DFT results

PdPt3Ge2 (Pmc21)
functional: optB88-vdW
near-Fermi-level density of states (DOS, window half-width ≈ 0.4 eV): 0.208 states/eV per atom

Ca₃In₄Mg(110) (#123), film 7.9 angstroms in thickness
functional: PBEsol
remark: doubtful: the cell's symmetry or starting geometry may have kept it from a lower structure
vacuum work function: 3.51 eV

ZrTe2 (P63mc), sheet, 2 layers
functional: r2SCAN+D3(BJ)
cleavage energy Ecl: 0.35 J/m²

In₃Ir₂RhTi₂Zr (#38)
functional: PBEsol
excess enthalpy over a mechanical mixture of P6̄2m Zr₃Ir₂RhIn₃ and P6̄2m Ti₃Ir₂RhIn₃: 12.00 meV atom⁻¹

YAlSi (P31m), neutral Si vacancy (next to 3 Al and 6 Y), 27-atom cell
functional: PBEsol
near-Fermi-level density of states (DOS, window half-width ≈ 0.4 eV): 0.509 states/eV per atom

wurtzite AsIn, Al-for-In substitution, with 25% aluminum
functional: CAM-B3LYP
calculated maximum gap around the Fermi energy: 3.130 eV
calculated ε(lowest unoccupied) − ε(highest occupied): 3.130 eV
observed: AsIn (wurtzite, P63mc): band gap 0.48 eV (nanostructure, 10 K, polarized photocurrent spectroscopy)

CrP₄(001) (#15), film 7.9 angstroms in thickness
functional: HSE06
remark: doubtful: it includes the strain energy of another functional's geometry
surface energy γ: 0.50 J/m²

AgBaScSe₃ (#11)
functional: PBEsol
calculated VBM–CBM gap: 0.51 eV

BiMg₇Te₈ (#115), dopants on mutually distant sites
functional: r²SCAN
remark: doubtful: the cell, or its vacuum, may be too small for this result
energy of the pair relative to the two isolated defects: -0.347 eV

CuGaPt₂(100) (#139), film 7.9 angstroms in thickness
functional: MS-PBEl
vacuum work function: 4.88 eV

NbO₄Sr₂(100) (#139), film 4.0 angstroms in thickness
functional: HSE06
remark: doubtful: it includes the strain energy of another functional's geometry
surface energy γ: 0.79 J/m²

RhPt2Zn (I4/mmm)
functional: HSE06
net magnetization: 0.37 μB per atom